Calculated properties

With optB88-vdW, we obtain for ordered Sc0.5Al0.5N (P3m1, No. 156) a ΔH_f of -1.73 eV atom⁻¹.

Calculations on ordered Hf0.5Zr0.5O2 (Cmmm, No. 65) with DFT-r2SCAN yield a ΔE (vs. C2/m phase) of 10.40 meV per atom.

With DFT-PBE, we obtain for In2PAs (P3m1) a mass per unit volume of 4.974 g/cc, an average nearest-neighbour interatomic distance of 2.610 angstrom, a cell parameter a of 4.285 angstrom, a lattice parameter c of 7.045 angstrom and an average distance from the In site to its 4 nearest neighbors of 2.630 angstrom.

Calculations on ZrSi4GeN8 (I-4, No. 82) (ε_biax = -1.6% in the (001) plane) with DFT-r2SCAN (remark: doubtful) yield a directionally averaged hole effective mass (harmonic mean) of 1.955 m_e.

With CHGNet 0.3.0 (machine-learned potential), we obtain for Li4CoZnIn2 (R3m, No. 160) (+1.6% biaxial (10-10) strain at constant perpendicular cell length) a ΔE vs. the undeformed cell of 2.679 meV per atom and an average in-plane stress (σ_xx + σ_yy)/2 (tensile > 0) of 1.593 GPa.

Calculations on Ruddlesden-Popper strontium orthostannate (I4/mmm, No. 139) with DFT-PBEsol (remark: without LO-TO splitting) yield a highest Γ-point phonon frequency of 698 1/cm.

In the lab, AgVO3 (C2/c) shows a volume of 14.08 Å³/atom (diffraction). Calculations on AgVO3 (silver metavanadate) (Fd-3m, No. 227) with SevenNet-0+D3(BJ) (machine-learned potential) yield a cell volume per atom of 12.3 Å³ per atom.

Calculations on TlAu7O4 (C2/m, No. 12) with DFT-r2SCAN yield a directionally averaged hole effective mass (harmonic mean) of 0.375 m_e.

With GW (G0W0@PBE), we obtain for NaMgSb (P4/nmm, No. 129) a calculated minimum direct band gap of 1.862 eV.

With PW91, we obtain for Mg3Al (Pm-3m, No. 221) an average DOS within approximately ±0.2 eV of the Fermi level of 0.371 states/eV per atom and a Fermi-surface average of v_F of 10.93 10⁵ m/s.

With PBE+D3(BJ), we obtain for VPt2Se4Te2 (C2/m, No. 12) (+0.8% uniaxial deformation along [010]) a cell parameter a of 6.618 angstrom, a cell parameter along the b axis of 11.28 angstrom, a lattice parameter c of 5.228 angstrom, a mass per unit volume of 8.626 g/cc, an average nearest-neighbour interatomic distance of 2.555 angstrom and a shortest Se–X distance (X in the first shell) of 2.518 angstrom.

Experiment gives unstrained SiC (3C, F-43m) a smallest direct gap of 5.8 eV (X5v-X1c critical point transition, assigned with band calculation, reflectivity). Calculations on SiC (silicon carbide) (P3m1, No. 156) (ε_biax = -2.4% in the (10-10) plane) with GW (G0W0@PBEsol) yield a calculated minimum direct band gap of 3.701 eV.

Calculations on Pd6TlBBi (P-6) with DFT-r2SCAN yield a cell volume per atom of 16.2 Å³ per atom.

Calculations on PbIn9 (C2, No. 5) with DFT-PBEsol yield a ΔH_f of 0.00 eV atom⁻¹.

With RPBE, we obtain for a nanosheet of ordered CdS0.5Se0.5 (remark: doubtful) an E_vac − E_VBM of 4.77 eV.

With DFT-r2SCAN, we obtain for ordered Hf0.5Ti0.5O2 (P2_1, No. 4) (+3% uniaxial deformation along [001]) a cell volume per atom of 10.7 Å³ per atom.